Simulation summary

Within WC, HfSi<sub>5</sub>C<sub>6</sub> in R3, No. 146 (under biaxial strain of -3% in the (0001) plane) is found to have a computed energy gap of 1.3 eV. Within SevenNet-l3i5 (machine-learned potential), Mg<sub>2</sub>Cd<sub>3</sub>Se<sub>2</sub>Te<sub>3</sub> in Imm2, No. 44 is found to have a Voigt–Reuss–Hill shear modulus of 12.66 GPa, a VRH Young's modulus of 33.94 GPa, a ν (Hill average) of 0.341, a longitudinal wave speed c<sub>L</sub> in a polycrystal of 3.341 km s⁻¹, a polycrystalline shear wave velocity of 1.643 km s⁻¹ and an elastic Debye temperature θ<sub>D</sub> of 171.6 K. ZnNiCu in Imma was studied in PET-OMat-S (machine-learned potential) (remark: without LO-TO splitting), where its top zone-centre optical mode equals 388 cm^-1. Mg<sub>2</sub>Zn<sub>2</sub>SSe<sub>3</sub> in P3m1, No. 156 (-1% uniaxial strain parallel to [11-20]) was studied in SevenNet-0 (machine-learned potential), where its cell volume per atom equals 24 Å³ per atom. Within DFT (PBEsol), Ba<sub>6</sub>S<sub>5</sub>Te in C2/m, No. 12 is found to have an ε<sub>s</sub> of 16. GaSc<sub>2</sub>BP<sub>4</sub> in Pm, No. 6 was studied in r2SCAN meta-GGA, where its cell volume per atom equals 17 Å³ per atom. Within SCAN, Na<sub>2</sub>TiCrS<sub>4</sub> in P2/m, No. 10 (remark: doubtful: it includes the strain energy of another functional's geometry) is found to have a formation energy of -1.5 eV per atom. Within DFT (PBEsol), Ba<sub>2</sub>Mg<sub>3</sub>Ga in R-3m, No. 166 is found to have a cell volume per atom of 30 Å³ per atom. Ti<sub>4</sub>AsN<sub>2</sub>S in P-6m2, No. 187 was studied in HSE06 hybrid DFT, where its cell volume per atom equals 12 Å³ per atom. GeScSbSe in P3m1, No. 156 was studied in DFT-LDA (remark: doubtful: the gap is so narrow that the bands may be inverted), where its direction-averaged hole mass m<sub>h</sub> (harmonic mean) equals 1.067 m₀. Within MGGAC, SnIn2Te4 in R-3m is found to have a mean density of states in a window of roughly ±0.2 eV centred on E<sub>F</sub> of 0.190 states/eV per atom. Au<sub>2</sub>CuVTe<sub>4</sub> in P-42m, No. 111 was studied in r2SCAN+SOC, where its cell volume per atom equals 29 Å³ per atom. Within HSEsol, GdSnN in P4/nmm, No. 129 (at a pressure of 1 GPa) is found to have a net spin moment of 2.2 μB/atom. Within HSE06 hybrid DFT, Ti<sub>4</sub>RuPd in P4/mmm, No. 123 (under biaxial strain of -2% in the (001) plane) (remark: doubtful: the average over energy may be far from the value at the Fermi level itself, and can even change the other way) is found to have a mean density of states in a window of roughly ±0.2 eV centred on E<sub>F</sub> of 0.563 states/eV per atom. Within rVV10, GaSeF in C2/m is found to have a formation energy of -1.4 eV per atom. Within DFT (PBEsol), Co<sub>2</sub>NiGa in F-43m, No. 216 is found to have a formation energy of -0.1 eV per atom. Sc2InAl3Sb6 in Pm was studied in DFT (PBEsol), where its formation energy equals -0.2 eV per atom. NaTlSSe in I2<sub>1</sub>2<sub>1</sub>2<sub>1</sub>, No. 24 was studied in DFT-LDA, where its cell volume per atom equals 28 Å³ per atom. Within PET-OMat-S (machine-learned potential), ZrZnSn2 in P4/mmm is found to have a Voigt–Reuss–Hill shear modulus of 13.78 GPa, a VRH Young's modulus of 39.00 GPa, an elastic stiffness coefficient c<sub>11</sub> of 81.52 GPa, an elastic stiffness coefficient c<sub>12</sub> of 78.15 GPa, an elastic stiffness coefficient c<sub>13</sub> of 64.06 GPa and an elastic stiffness coefficient c<sub>33</sub> of 114.3 GPa. CdO (cadmium monoxide) in Fm-3m, No. 225 (under biaxial strain of -0.8% in the (001) plane) was studied in HSE06 hybrid DFT, where its cell volume per atom equals 13 Å³ per atom. As measured, unstrained CdO (Fm-3m) has a volume of 12.94 Å³/atom (diffraction). La<sub>2</sub>GaFeO<sub>6</sub> in R-3, No. 148 was studied in HSE06 hybrid DFT (remark: not the ground state), where its formation energy equals -2.8 eV per atom. Within revTPSS, BaRuIrGe<sub>2</sub> in I-4m2, No. 119 is found to have a cell volume per atom of 20 Å³ per atom. InSnI<sub>2</sub>Br in Cm, No. 8 was studied in DFT (PBEsol), where its cell volume per atom equals 38 Å³ per atom. Within PET-OMAD-S (machine-learned potential), TaNb<sub>5</sub>As<sub>2</sub>P<sub>4</sub> in Imm2, No. 44 ((001) in-plane biaxial strain of -3%, no out-of-plane cell relaxation) is found to have a strain energy of 42.49 meV/atom and a mean in-plane stress (negative in compression) of -15.17 GPa.